Relaxed structures from a DFT study of interstitial W in InSb (F-43m)

They can include metastable forms and reference structures, such as a clean host or a free molecule. Learned potentials proposed many of the starting structures, and made any amorphous part.

A periodic cell (In27Sb27W, net moment 2 μB), relaxed in HSE06:
55
Lattice="9.7811 0 -9.7811 0 9.7811 -9.7811 9.7811 9.7811 0" pbc="T T T"
Sb 14.769 14.552 -18.083
Sb 11.353 11.425 -17.928
Sb 17.843 17.98 -17.907
In 9.804 6.67 -16.311
Sb 18.103 14.613 -14.79
Sb 11.64 14.756 -14.794
Sb 11.474 8.232 -14.676
Sb 14.683 11.388 -14.744
Sb 8.156 11.467 -14.64
Sb 14.671 17.739 -14.64
In 6.875 6.542 -13.154
In 13.184 13.082 -13.084
In 13.049 6.54 -13.049
In 16.313 9.84 -13.036
In 9.857 9.871 -13.041
In 13.079 19.471 -13
W 12.674 16.274 -12.752
In 9.943 16.563 -12.747
Sb 14.818 14.917 -11.589
Sb 4.963 11.391 -11.464
Sb 11.448 4.896 -11.413
Sb 8.234 8.248 -11.394
Sb 14.668 8.2 -11.425
Sb 11.453 11.547 -11.412
Sb 17.844 11.553 -11.405
Sb 8.223 14.752 -11.368
Sb 12.015 18.226 -10.705
In 11.956 15.25 -10.395
In 9.814 6.537 -9.804
In 13.034 9.839 -9.812
In 19.431 9.822 -9.831
In 3.242 12.937 -9.842
In 6.489 3.439 -9.711
In 6.337 9.599 -9.75
In 9.578 12.874 -9.713
Sb 4.582 7.877 -8.392
Sb 11.441 8.184 -8.181
Sb 14.66 11.464 -8.162
Sb 8.152 5.042 -8.086
Sb 8.028 11.184 -8.133
Sb 11.182 14.421 -7.93
In 13.185 6.474 -6.788
In 3.324 9.74 -6.673
In 6.463 0.069 -6.461
In 9.76 3.332 -6.511
In 6.452 6.753 -6.544
In 9.804 9.734 -6.469
In 6.573 13.01 -6.544
In 3.337 3.223 -6.398
Sb 4.945 4.964 -4.883
Sb 8.212 8.153 -4.763
Sb 11.457 11.327 -4.835
In 0.063 3.239 -3.243
In 6.566 3.352 -3.224
In 6.516 6.549 -0.033

A periodic cell (In27Sb27W, charge +1, net moment 1 μB), relaxed in HSE06 with forces of up to 0.19 eV/Å left:
55
Lattice="9.7811 0 -9.7811 0 9.7811 -9.7811 9.7811 9.7811 0" pbc="T T T"
In 16.335 16.311 -19.521
Sb 11.46 11.493 -17.86
Sb 14.718 14.604 -17.947
Sb 17.934 18.013 -17.933
In 13.127 16.298 -16.38
In 19.532 16.312 -16.338
In 9.9 13.222 -16.221
Sb 14.855 17.879 -14.849
Sb 11.402 8.102 -14.685
Sb 14.728 11.261 -14.723
Sb 17.947 14.61 -14.724
Sb 8.254 11.515 -14.632
Sb 11.67 14.773 -14.424
In 9.748 9.706 -13.069
In 16.361 16.272 -13.108
W 13.034 16.813 -13.056
In 3.273 9.789 -13.03
In 13.046 12.712 -13.04
In 9.709 16.266 -12.977
Sb 14.405 14.775 -11.659
Sb 11.412 4.88 -11.415
Sb 8.129 8.104 -11.419
Sb 14.684 8.102 -11.398
Sb 11.359 11.262 -11.36
Sb 4.899 11.399 -11.422
Sb 17.829 11.517 -11.448
Sb 8.136 14.608 -11.355
Sb 11.216 17.879 -11.252
In 6.408 3.455 -9.855
In 9.778 6.499 -9.785
In 6.498 9.741 -9.81
In 9.774 12.953 -9.766
In 9.703 0.259 -9.717
In 13.067 9.707 -9.747
In 12.946 16.309 -9.709
Sb 4.892 8.105 -8.171
Sb 14.627 11.494 -8.225
Sb 8.156 4.883 -8.148
Sb 11.408 8.106 -8.136
Sb 8.153 11.319 -8.148
Sb 11.365 14.605 -8.132
In 6.606 0.26 -6.582
In 3.24 9.707 -6.555
In 3.245 3.252 -6.493
In 6.524 6.499 -6.521
In 9.814 9.741 -6.486
In 6.533 12.954 -6.531
Sb 4.889 4.88 -4.891
Sb 8.17 8.103 -4.888
Sb 11.418 11.385 -4.865
In 0.01 3.261 -3.266
In 6.515 3.267 -3.256
In 3.264 6.5 -3.259
In 6.558 9.707 -3.231
In 3.274 3.258 -0.025

A periodic cell (In27Sb27W, charge +1, net moment 3 μB), relaxed in HSE06 with forces of up to 0.12 eV/Å left:
55
Lattice="9.7811 0 -9.7811 0 9.7811 -9.7811 9.7811 9.7811 0" pbc="T T T"
Sb 14.722 14.596 -17.961
Sb 11.456 11.48 -17.875
Sb 17.933 17.992 -17.932
In 13.124 16.272 -16.394
In 19.531 16.302 -16.327
Sb 14.885 17.83 -14.87
Sb 11.398 8.11 -14.685
Sb 14.696 11.318 -14.693
Sb 17.967 14.591 -14.717
Sb 8.215 11.48 -14.628
Sb 11.555 14.735 -14.534
In 9.772 9.726 -13.057
In 16.399 16.262 -13.117
W 13.003 16.898 -13.081
In 13.05 12.854 -13.033
In 9.688 16.265 -12.968
Sb 14.528 14.759 -11.55
Sb 17.867 11.482 -11.455
Sb 11.414 4.892 -11.414
Sb 8.139 8.121 -11.417
Sb 14.687 8.108 -11.398
Sb 11.392 11.318 -11.386
Sb 4.889 11.4 -11.415
Sb 8.123 14.592 -11.365
Sb 11.207 17.829 -11.207
In 6.465 3.375 -9.834
In 9.788 6.516 -9.786
In 6.5 9.749 -9.802
In 13.065 9.725 -9.765
In 9.776 12.963 -9.769
In 6.556 16.301 -9.752
In 9.719 0.212 -9.721
In 12.958 16.266 -9.684
Sb 8.149 4.908 -8.153
Sb 4.881 8.123 -8.164
Sb 14.629 11.482 -8.211
Sb 11.42 8.121 -8.139
Sb 8.154 11.326 -8.149
Sb 11.361 14.594 -8.114
In 6.585 0.212 -6.583
In 3.254 3.26 -6.489
In 9.831 3.364 -6.476
In 6.514 6.516 -6.518
In 3.242 9.728 -6.532
In 9.81 9.748 -6.493
In 6.532 12.963 -6.527
Sb 4.888 4.892 -4.889
Sb 8.163 8.119 -4.886
Sb 11.42 11.397 -4.88
In 3.264 0.038 -3.257
In 0.032 3.257 -3.263
In 6.492 3.261 -3.257
In 3.262 6.514 -3.26
In 6.536 9.722 -3.241
In 3.269 3.264 -0.029

A periodic cell (In27Sb27W, charge +3, net moment 1 μB), relaxed in HSE06:
55
Lattice="9.7811 0 -9.7811 0 9.7811 -9.7811 9.7811 9.7811 0" pbc="T T T"
In 16.308 16.325 -19.543
Sb 11.469 11.48 -17.867
Sb 14.687 14.67 -17.913
Sb 17.919 17.972 -17.923
In 9.755 6.549 -16.303
In 16.276 13.037 -16.272
Sb 11.398 8.111 -14.662
Sb 14.74 11.241 -14.743
Sb 17.901 14.68 -14.681
Sb 14.678 17.917 -14.701
Sb 8.197 11.482 -14.597
Sb 11.65 14.675 -14.414
In 9.734 9.697 -13.065
In 9.773 3.308 -13.032
In 6.574 6.545 -13.014
In 13.031 6.505 -13.03
In 13.024 12.576 -13.041
W 13.037 16.535 -13.024
Sb 14.412 14.653 -11.655
Sb 17.865 11.477 -11.462
Sb 11.4 4.904 -11.402
Sb 14.666 8.11 -11.404
Sb 8.118 8.159 -11.355
Sb 4.906 11.447 -11.375
Sb 8.156 14.667 -11.378
Sb 11.36 17.913 -11.381
Sb 11.322 11.242 -11.323
In 6.498 3.328 -9.767
In 13.035 3.304 -9.782
In 9.773 6.503 -9.778
In 6.528 9.83 -9.751
In 9.794 13.035 -9.782
In 9.668 0.253 -9.655
In 3.269 6.54 -9.701
In 13.069 9.695 -9.74
Sb 4.927 8.157 -8.159
Sb 14.589 11.475 -8.187
Sb 11.38 14.679 -8.154
Sb 8.143 4.913 -8.137
Sb 11.356 8.156 -8.128
Sb 8.147 11.46 -8.134
In 6.624 0.254 -6.615
In 13.023 6.537 -6.596
In 3.239 3.306 -6.495
In 9.798 3.339 -6.49
In 6.504 6.501 -6.504
In 3.215 9.694 -6.546
In 9.766 9.824 -6.519
Sb 4.878 4.903 -4.878
Sb 8.161 8.152 -4.928
Sb 11.377 11.447 -4.893
In 9.694 6.534 -3.26
In 3.254 0.125 -3.242
In 6.501 3.303 -3.246
In 6.55 9.696 -3.219

A periodic cell (In27Sb27W, charge +3, net moment 3 μB), relaxed in HSE06:
55
Lattice="9.7811 0 -9.7811 0 9.7811 -9.7811 9.7811 9.7811 0" pbc="T T T"
Sb 11.472 11.467 -17.872
Sb 14.689 14.664 -17.919
Sb 17.919 17.938 -17.924
In 9.769 6.533 -16.292
In 16.282 13.028 -16.282
Sb 11.399 8.119 -14.661
Sb 14.718 11.287 -14.72
Sb 17.911 14.671 -14.691
Sb 14.678 17.95 -14.701
Sb 8.195 11.472 -14.591
Sb 11.562 14.659 -14.504
In 9.779 3.311 -13.038
In 6.58 6.519 -13.023
In 13.031 6.511 -13.03
In 9.754 9.706 -13.048
In 13.024 12.698 -13.04
W 13.05 16.546 -13.01
Sb 14.502 14.634 -11.56
Sb 17.868 11.466 -11.472
Sb 11.402 4.902 -11.404
Sb 14.663 8.118 -11.403
Sb 8.121 8.153 -11.372
Sb 4.914 11.444 -11.368
Sb 8.148 14.664 -11.37
Sb 11.362 17.949 -11.379
Sb 11.342 11.287 -11.346
In 13.04 3.307 -9.786
In 9.783 6.521 -9.791
In 16.293 6.529 -9.772
In 13.049 9.705 -9.761
In 6.529 9.807 -9.751
In 9.784 13.028 -9.777
In 6.535 3.292 -9.733
In 3.257 6.526 -9.69
In 9.649 0.235 -9.643
Sb 4.913 8.155 -8.151
Sb 14.586 11.46 -8.185
Sb 8.144 4.942 -8.136
Sb 11.367 8.152 -8.134
Sb 8.146 11.438 -8.136
Sb 11.375 14.669 -8.147
In 6.64 0.235 -6.629
In 13.027 6.521 -6.598
In 3.239 3.309 -6.493
In 9.766 3.306 -6.524
In 6.494 6.52 -6.493
In 3.231 9.706 -6.523
In 9.761 9.8 -6.521
Sb 4.878 4.902 -4.877
Sb 8.156 8.148 -4.912
Sb 11.369 11.444 -4.905
In 9.694 6.511 -3.256
In 3.253 0.163 -3.244
In 6.499 3.308 -3.241
In 6.527 9.704 -3.236

A periodic cell (In27Sb27W), relaxed in HSE06:
55
Lattice="9.7811 0 -9.7811 0 9.7811 -9.7811 9.7811 9.7811 0" pbc="T T T"
In 13.131 13.158 -19.379
In 16.24 16.279 -19.363
Sb 11.415 11.479 -17.879
Sb 17.909 18.01 -17.902
Sb 15.012 14.403 -17.537
In 13.109 9.955 -16.202
In 9.787 13.083 -16.245
In 12.992 16.266 -16.221
In 19.364 16.276 -16.228
Sb 14.982 11.796 -14.98
Sb 17.543 14.409 -14.984
Sb 11.413 8.146 -14.727
Sb 8.114 11.444 -14.648
W 14.603 14.636 -14.645
Sb 14.578 17.994 -14.622
Sb 11.323 14.743 -14.526
In 9.755 9.741 -13.116
In 16.206 9.961 -13.099
In 19.378 13.151 -13.111
In 12.994 6.56 -12.993
In 13.011 13.037 -13.008
In 16.169 16.284 -13.029
Sb 8.155 8.015 -11.528
Sb 11.487 11.311 -11.497
Sb 11.415 4.824 -11.413
Sb 14.726 8.145 -11.412
Sb 17.887 11.468 -11.396
Sb 4.879 11.479 -11.349
Sb 8.091 14.71 -11.328
Sb 14.542 14.735 -11.319
Sb 11.355 18.026 -11.344
In 9.964 13.109 -9.957
In 6.474 9.639 -9.934
In 9.768 6.442 -9.799
In 13.109 9.741 -9.765
In 16.251 13.074 -9.773
In 9.749 0.117 -9.727
In 3.161 6.629 -9.675
Sb 8.743 10.85 -8.729
Sb 11.498 8.015 -8.187
Sb 8.117 4.894 -8.115
Sb 4.877 8.224 -8.091
Sb 14.633 11.444 -8.117
Sb 11.33 14.711 -8.083
In 7.167 12.402 -7.149
In 6.475 0.02 -6.484
In 3.23 3.303 -6.492
In 6.504 6.546 -6.499
In 9.949 9.629 -6.463
Sb 4.86 4.935 -4.856
Sb 8.09 8.229 -4.871
Sb 11.347 11.481 -4.869
In 3.19 0.1 -3.185
In 6.503 3.301 -3.23
In 9.678 6.641 -3.149

A periodic cell (In27Sb27W, charge -4), relaxed in HSE06:
55
Lattice="9.7811 0 -9.7811 0 9.7811 -9.7811 9.7811 9.7811 0" pbc="T T T"
Sb 14.853 14.293 -18.304
Sb 11.368 11.364 -17.917
Sb 17.683 17.981 -17.747
In 13.207 15.895 -16.77
In 10.356 13.251 -15.896
In 15.972 19.525 -15.947
Sb 18.253 14.455 -14.89
Sb 8.201 11.447 -14.781
Sb 11.45 8.231 -14.701
Sb 14.43 11.63 -14.661
Sb 14.737 17.206 -14.684
In 12.19 13.614 -13.541
In 16.198 9.958 -13.172
In 12.925 19.175 -13.203
In 7.005 6.262 -13.136
In 6.566 12.955 -13.059
In 9.753 9.843 -13.023
W 12.686 16.435 -12.848
Sb 14.673 14.542 -12.052
In 10.059 16.291 -12.132
Sb 4.907 11.105 -11.659
Sb 14.585 8.312 -11.454
Sb 11.349 11.635 -11.519
Sb 11.476 4.845 -11.383
Sb 8.306 8.027 -11.392
Sb 17.697 11.643 -11.391
Sb 7.994 14.64 -11.215
Sb 11.739 18.485 -10.687
In 12.871 15.931 -10.081
In 3.245 12.671 -10.007
In 13.001 10.076 -9.86
In 16.161 6.658 -9.776
In 6.436 9.52 -9.844
In 6.411 3.759 -9.724
In 19.163 9.924 -9.696
In 9.627 12.889 -9.671
In 9.912 6.49 -9.595
Sb 4.859 7.818 -8.223
Sb 11.624 8.266 -8.188
Sb 11.359 14.575 -8.155
Sb 8.098 11.105 -8.115
Sb 14.771 11.511 -8.143
Sb 8.387 4.801 -7.899
In 3.419 9.741 -6.655
In 0.075 6.617 -6.622
In 3.32 3.278 -6.495
In 6.553 12.88 -6.521
In 6.746 6.619 -6.418
In 9.827 9.6 -6.401
Sb 11.102 6.449 -5.206
Sb 4.971 4.929 -4.867
Sb 11.514 11.32 -4.896
Sb 8.284 8.117 -4.524
In 3.26 6.533 -3.274
In 0.105 3.129 -3.204

A periodic cell (In27Sb27W, charge +4, net moment 2 μB), relaxed in DD-RSH-CAM:
55
Lattice="9.7811 0 -9.7811 0 9.7811 -9.7811 9.7811 9.7811 0" pbc="T T T"
Sb 11.49 11.466 -17.867
Sb 14.69 14.673 -17.911
Sb 17.917 17.933 -17.925
In 9.767 6.546 -16.285
In 16.273 13.037 -16.275
Sb 11.407 8.101 -14.651
Sb 14.741 11.249 -14.743
Sb 17.891 14.682 -14.685
Sb 14.648 17.954 -14.677
Sb 8.197 11.466 -14.577
Sb 11.609 14.633 -14.46
In 9.752 9.686 -13.058
In 9.766 3.324 -13.031
In 6.576 6.543 -13.004
In 13.022 12.584 -13.04
W 13.035 16.51 -13.025
Sb 14.445 14.619 -11.614
Sb 17.866 11.458 -11.484
Sb 11.396 4.901 -11.401
Sb 14.656 8.1 -11.416
Sb 8.114 8.169 -11.354
Sb 4.926 11.471 -11.357
Sb 8.168 14.674 -11.377
Sb 11.402 17.952 -11.393
Sb 11.32 11.25 -11.321
In 13.035 3.319 -9.781
In 9.783 6.517 -9.793
In 16.293 6.539 -9.781
In 13.061 9.681 -9.76
In 9.792 13.036 -9.782
In 6.541 3.273 -9.726
In 3.286 6.53 -9.681
In 6.535 9.837 -9.743
In 9.644 0.252 -9.628
Sb 4.935 8.169 -8.154
Sb 14.566 11.458 -8.188
Sb 11.373 14.681 -8.156
Sb 8.143 4.945 -8.141
Sb 11.349 8.164 -8.128
Sb 8.146 11.472 -8.133
In 6.647 0.252 -6.642
In 13.011 6.532 -6.605
In 3.239 3.321 -6.497
In 9.753 3.29 -6.534
In 6.498 6.513 -6.49
In 3.221 9.683 -6.525
In 9.758 9.83 -6.528
Sb 4.884 4.898 -4.88
Sb 8.169 8.159 -4.93
Sb 11.355 11.472 -4.913
In 3.25 6.485 -3.252
In 9.703 6.54 -3.264
In 3.253 0.209 -3.245
In 6.51 3.319 -3.244
In 6.533 9.681 -3.229

A periodic cell (In27Sb27W, charge +3, net moment 3 μB), relaxed in DD-RSH-CAM:
55
Lattice="9.7811 0 -9.7811 0 9.7811 -9.7811 9.7811 9.7811 0" pbc="T T T"
Sb 11.471 11.461 -17.88
Sb 14.69 14.658 -17.925
Sb 17.919 17.928 -17.924
In 9.773 6.532 -16.291
In 16.281 13.023 -16.287
Sb 11.402 8.118 -14.66
Sb 14.709 11.307 -14.712
Sb 17.91 14.666 -14.696
Sb 14.671 17.943 -14.709
Sb 8.195 11.469 -14.593
Sb 11.538 14.675 -14.532
In 9.776 3.308 -13.039
In 6.588 6.52 -13.028
In 13.03 6.508 -13.031
In 9.762 9.713 -13.049
In 13.019 12.753 -13.044
W 13.071 16.535 -12.988
Sb 17.871 11.461 -11.47
Sb 14.527 14.633 -11.529
Sb 11.4 4.899 -11.407
Sb 14.658 8.117 -11.405
Sb 8.124 8.159 -11.376
Sb 11.349 11.307 -11.357
Sb 4.919 11.441 -11.365
Sb 8.145 14.659 -11.365
Sb 11.357 17.944 -11.381
In 13.037 3.302 -9.79
In 9.782 6.521 -9.797
In 16.288 6.529 -9.775
In 13.046 9.716 -9.771
In 6.53 9.802 -9.751
In 9.783 13.022 -9.776
In 9.657 0.215 -9.653
In 6.54 3.285 -9.72
In 3.253 6.535 -9.676
Sb 14.587 11.45 -8.175
Sb 8.148 4.947 -8.132
Sb 4.916 8.162 -8.143
Sb 11.364 8.159 -8.145
Sb 8.146 11.434 -8.136
Sb 11.374 14.664 -8.145
In 6.635 0.213 -6.614
In 13.027 6.523 -6.615
In 3.242 3.304 -6.491
In 9.772 3.304 -6.524
In 6.494 6.521 -6.487
In 3.231 9.716 -6.515
In 9.76 9.795 -6.522
Sb 4.878 4.898 -4.875
Sb 8.151 8.156 -4.907
Sb 11.366 11.439 -4.907
In 9.684 6.509 -3.253
In 3.255 0.166 -3.244
In 6.502 3.304 -3.241
In 6.515 9.713 -3.236

A periodic cell (In27Sb27W, charge +2, net moment 4 μB), relaxed in DD-RSH-CAM:
55
Lattice="9.7811 0 -9.7811 0 9.7811 -9.7811 9.7811 9.7811 0" pbc="T T T"
In 13.033 13.102 -19.458
In 16.351 16.305 -19.468
Sb 11.426 11.391 -17.922
Sb 17.902 18.038 -17.909
Sb 14.735 14.64 -17.733
In 19.457 16.302 -16.354
In 9.897 13.102 -16.31
Sb 11.367 8.064 -14.691
Sb 14.669 11.284 -14.677
W 14.647 14.361 -14.703
Sb 17.719 14.651 -14.735
Sb 14.682 18.293 -14.66
Sb 8.226 11.547 -14.643
Sb 11.624 14.646 -14.616
In 6.434 6.742 -13.117
In 9.72 9.717 -13.131
In 13.025 6.499 -13.031
In 19.444 13.101 -13.04
In 9.889 16.306 -12.991
In 12.917 12.732 -12.902
Sb 14.609 14.65 -11.609
Sb 11.401 4.864 -11.414
Sb 8.155 8.128 -11.402
Sb 14.687 8.066 -11.379
Sb 17.909 11.395 -11.429
Sb 8.197 14.7 -11.373
Sb 11.443 18.037 -11.432
Sb 11.311 11.194 -11.311
Sb 4.922 11.545 -11.343
In 16.305 13.1 -9.883
In 12.993 16.3 -9.87
In 9.777 0.029 -9.786
In 9.78 6.466 -9.782
In 6.426 9.718 -9.837
In 9.784 13.016 -9.781
In 13.135 9.717 -9.722
Sb 8.257 11.19 -8.256
Sb 8.156 4.865 -8.153
Sb 4.873 8.066 -8.184
Sb 11.412 8.118 -8.161
Sb 14.642 11.539 -8.214
Sb 11.369 14.696 -8.186
In 6.66 12.725 -6.653
In 6.581 0.256 -6.571
In 3.215 9.681 -6.561
In 3.239 3.339 -6.536
In 6.537 6.499 -6.53
In 13.141 6.766 -6.434
In 9.85 9.713 -6.435
Sb 4.89 4.912 -4.89
Sb 8.195 8.066 -4.875
Sb 11.339 11.541 -4.917
In 3.205 0.257 -3.202
In 6.544 3.344 -3.241
In 6.562 9.682 -3.225

A periodic cell (In27Sb27W, charge +1, net moment 3 μB), relaxed in DD-RSH-CAM with forces of up to 0.26 eV/Å left:
55
Lattice="9.7811 0 -9.7811 0 9.7811 -9.7811 9.7811 9.7811 0" pbc="T T T"
In 16.338 16.313 -19.526
Sb 14.733 14.591 -17.955
Sb 11.457 11.474 -17.884
Sb 17.933 18 -17.933
In 19.541 16.326 -16.324
Sb 14.899 17.809 -14.839
Sb 11.409 8.13 -14.676
Sb 14.705 11.349 -14.679
Sb 17.997 14.597 -14.715
Sb 8.206 11.477 -14.625
Sb 11.516 14.693 -14.571
W 12.8 16.907 -13.275
In 6.642 6.462 -13.097
In 3.28 9.804 -13.024
In 9.792 9.754 -13.046
In 13.068 12.899 -13.015
Sb 17.87 11.477 -11.451
Sb 14.537 14.806 -11.546
Sb 11.418 4.885 -11.413
Sb 8.153 8.138 -11.421
Sb 14.686 8.108 -11.399
Sb 11.405 11.349 -11.377
Sb 4.9 11.385 -11.403
Sb 8.121 14.587 -11.351
Sb 11.225 17.803 -11.192
In 16.224 13.16 -9.857
In 9.783 6.513 -9.796
In 6.52 9.748 -9.782
In 13.065 9.731 -9.77
In 9.731 0.197 -9.737
In 3.198 6.467 -9.666
In 9.781 12.969 -9.746
Sb 8.131 4.907 -8.174
Sb 4.877 8.138 -8.153
Sb 14.637 11.473 -8.21
Sb 11.42 8.115 -8.149
Sb 8.174 11.319 -8.126
Sb 11.366 14.597 -8.091
In 6.572 0.197 -6.567
In 13.127 6.498 -6.631
In 3.252 3.24 -6.486
In 9.789 3.337 -6.52
In 6.503 6.51 -6.525
In 9.831 9.728 -6.472
In 3.254 9.756 -6.511
In 6.559 12.97 -6.518
Sb 4.884 4.883 -4.889
Sb 8.151 8.113 -4.888
Sb 11.435 11.379 -4.867
In 0.041 3.242 -3.264
In 6.491 3.261 -3.252
In 3.261 6.512 -3.261
In 9.662 6.484 -3.187
In 6.532 9.73 -3.24
In 3.276 3.263 -0.026

A periodic cell (In27Sb27W, net moment 4 μB), relaxed in DD-RSH-CAM with forces of up to 0.16 eV/Å left:
55
Lattice="9.7811 0 -9.7811 0 9.7811 -9.7811 9.7811 9.7811 0" pbc="T T T"
Sb 14.83 14.57 -18.102
Sb 11.412 11.546 -17.792
Sb 17.803 17.949 -17.797
In 9.776 13.196 -16.139
Sb 14.813 11.273 -14.781
Sb 18.05 14.586 -14.772
Sb 11.421 8.144 -14.681
Sb 11.753 14.691 -14.717
Sb 8.138 11.425 -14.64
Sb 14.561 17.737 -14.589
In 13.188 12.846 -13.158
In 6.697 6.444 -13.14
In 9.794 9.778 -13.048
In 6.497 13.033 -13.014
In 9.834 16.361 -12.969
In 12.921 19.483 -12.927
W 12.636 16.395 -12.73
Sb 14.645 14.725 -11.618
Sb 11.458 11.41 -11.464
Sb 8.195 14.667 -11.46
Sb 11.423 4.877 -11.423
Sb 8.174 8.131 -11.436
Sb 14.683 8.146 -11.422
Sb 4.873 11.343 -11.437
Sb 17.813 11.526 -11.394
Sb 11.102 18.235 -11.145
In 9.789 6.505 -9.792
In 6.53 9.749 -9.807
In 13.05 9.785 -9.801
In 3.253 12.989 -9.819
In 9.826 13.04 -9.835
In 12.92 16.43 -9.829
In 6.393 3.394 -9.748
In 9.491 0.313 -9.45
Sb 4.887 8.124 -8.196
Sb 11.443 8.127 -8.187
Sb 8.238 11.344 -8.222
Sb 11.436 14.682 -8.203
Sb 8.147 4.913 -8.131
Sb 14.636 11.423 -8.132
In 13.194 6.429 -6.784
In 0.046 6.534 -6.577
In 3.255 9.741 -6.569
In 6.609 12.974 -6.599
In 6.51 6.54 -6.515
In 9.819 9.731 -6.522
In 13.007 13.049 -6.509
In 6.369 0.018 -6.362
Sb 4.893 4.879 -4.897
Sb 8.199 8.109 -4.887
Sb 11.431 11.355 -4.879
In 3.274 6.512 -3.271
In 6.596 9.722 -3.243
In 9.813 12.991 -3.247
In 6.614 6.547 -0.075

A periodic cell (In27Sb27W, charge -2, net moment 2 μB), relaxed in DD-RSH-CAM:
55
Lattice="9.7811 0 -9.7811 0 9.7811 -9.7811 9.7811 9.7811 0" pbc="T T T"
Sb 14.786 14.473 -18.198
Sb 11.359 11.431 -17.841
Sb 17.746 18.055 -17.817
In 13.258 16.144 -16.57
In 9.781 6.716 -16.328
In 9.89 13.202 -16.14
In 6.325 9.84 -16.032
Sb 18.172 14.514 -14.889
Sb 14.75 11.29 -14.796
Sb 11.463 8.242 -14.649
Sb 8.161 11.512 -14.605
Sb 11.749 14.816 -14.626
Sb 14.716 17.535 -14.566
In 6.969 6.365 -13.174
In 13.304 13.012 -13.115
In 9.832 3.267 -12.977
In 13.07 6.559 -13.032
In 9.851 9.902 -12.998
In 16.357 9.857 -12.992
In 6.501 13.046 -12.886
In 10.031 16.721 -12.829
W 12.752 16.673 -12.683
Sb 4.715 11.185 -11.665
Sb 14.757 14.935 -11.61
Sb 8.255 14.812 -11.462
Sb 11.472 4.907 -11.374
Sb 8.23 8.181 -11.425
Sb 14.68 8.225 -11.384
Sb 11.483 11.584 -11.395
Sb 17.88 11.553 -11.324
In 11.865 15.366 -10.485
Sb 2.375 8.521 -10.431
In 6.19 9.493 -9.904
In 3.231 12.806 -9.891
In 19.483 9.777 -9.76
In 13.037 9.876 -9.758
In 9.544 12.914 -9.751
In 6.455 3.506 -9.737
In 9.835 6.564 -9.743
Sb 4.6 7.741 -8.356
Sb 7.947 11.113 -8.32
Sb 11.501 8.171 -8.111
Sb 14.697 11.496 -8.116
Sb 8.21 4.987 -8.047
Sb 11.143 14.497 -7.992
In 3.351 9.667 -6.693
In 9.752 9.809 -6.556
In 6.585 12.937 -6.632
In 3.346 3.375 -6.482
In 6.528 6.715 -6.526
Sb 11.371 11.511 -4.983
Sb 4.993 4.97 -4.837
Sb 8.216 8.215 -4.79
In 12.589 9.549 -3.476
In 6.578 6.555 -0.028

A periodic cell (In27Sb27W, charge -3, net moment 1 μB), relaxed in DD-RSH-CAM with forces of up to 0.10 eV/Å left:
55
Lattice="9.7811 0 -9.7811 0 9.7811 -9.7811 9.7811 9.7811 0" pbc="T T T"
In 16.254 16.292 -19.428
Sb 11.345 11.3 -18.073
Sb 17.892 18.03 -17.934
Sb 14.584 14.72 -17.79
In 9.786 6.643 -16.333
In 16.083 19.36 -16.181
In 13.298 16.42 -15.811
Sb 14.696 11.241 -14.801
Sb 18.126 14.577 -14.78
Sb 11.479 8.193 -14.673
Sb 8.133 11.369 -14.737
Sb 11.417 14.565 -14.617
Sb 14.873 18.297 -13.807
In 6.958 6.515 -13.1
In 13.15 12.919 -13.138
In 13.074 6.534 -13.01
In 16.361 9.831 -13.005
In 9.831 9.857 -13.041
In 6.599 12.971 -12.973
In 9.805 3.305 -12.872
W 12.744 16.684 -12.873
In 9.993 16.368 -12.773
Sb 4.705 11.245 -11.754
Sb 14.704 14.866 -11.765
Sb 14.693 8.191 -11.354
Sb 11.472 11.451 -11.353
Sb 8.122 14.749 -11.357
Sb 11.539 4.889 -11.283
Sb 8.364 8.186 -11.273
Sb 17.929 11.452 -11.287
Sb 2.73 8.889 -10.993
In 12.192 15.823 -10.331
In 9.872 19.22 -10.075
In 6.249 9.614 -9.961
In 6.428 3.481 -9.853
In 3.419 12.867 -9.769
In 9.659 12.969 -9.768
In 13.06 9.807 -9.674
In 9.982 6.56 -9.591
Sb 4.673 7.774 -8.435
Sb 7.895 11.299 -8.334
Sb 8.165 4.968 -8.104
Sb 14.784 11.467 -8.144
Sb 11.282 14.562 -8.058
Sb 11.591 8.18 -7.873
In 3.305 9.64 -6.772
In 9.806 3.187 -6.62
In 9.609 9.864 -6.638
In 3.441 3.361 -6.528
In 6.519 6.725 -6.534
In 6.521 13.018 -6.536
Sb 11.239 11.671 -5.091
Sb 5.027 4.962 -4.826
Sb 8.254 8.154 -4.76
In 11.792 9.168 -4.127

A periodic cell (In27Sb27W, charge -1, net moment 3 μB), relaxed in DD-RSH-CAM:
55
Lattice="9.7811 0 -9.7811 0 9.7811 -9.7811 9.7811 9.7811 0" pbc="T T T"
Sb 14.762 14.507 -18.09
Sb 11.361 11.432 -17.859
Sb 17.783 18 -17.847
In 13.169 16.173 -16.518
In 9.776 6.68 -16.29
In 9.85 13.182 -16.202
Sb 14.747 11.259 -14.797
Sb 18.103 14.561 -14.814
Sb 11.465 8.234 -14.657
Sb 8.176 11.5 -14.626
Sb 11.677 14.761 -14.624
Sb 14.686 17.705 -14.648
In 6.841 6.447 -13.15
In 13.274 12.971 -13.141
In 9.848 9.882 -13.011
In 6.575 13.128 -12.963
In 9.968 16.606 -12.788
W 12.696 16.664 -12.728
Sb 14.722 14.874 -11.612
Sb 4.926 11.358 -11.506
Sb 11.451 4.887 -11.4
Sb 8.214 8.199 -11.426
Sb 14.671 8.202 -11.41
Sb 17.872 11.52 -11.366
Sb 11.468 11.565 -11.405
Sb 8.234 14.794 -11.382
Sb 2.363 8.645 -10.572
In 11.94 15.425 -10.442
In 6.471 3.47 -9.763
In 9.805 6.533 -9.788
In 16.294 6.545 -9.789
In 6.279 9.521 -9.805
In 13.024 9.841 -9.792
In 3.228 12.887 -9.841
In 19.454 9.801 -9.748
In 9.582 12.904 -9.731
Sb 4.558 7.757 -8.424
Sb 11.465 8.148 -8.16
Sb 8.014 11.139 -8.23
Sb 14.665 11.49 -8.167
Sb 8.176 4.99 -8.076
Sb 11.171 14.497 -7.981
In 3.341 9.66 -6.707
In 6.457 6.703 -6.564
In 6.59 12.941 -6.582
In 3.316 3.297 -6.459
In 9.775 9.721 -6.518
In 6.412 0.11 -6.387
Sb 4.953 4.949 -4.868
Sb 11.41 11.392 -4.933
Sb 8.202 8.121 -4.812
In 3.273 6.536 -3.262
In 12.986 9.762 -3.312
In 0.055 3.229 -3.229
In 6.586 9.799 -3.244
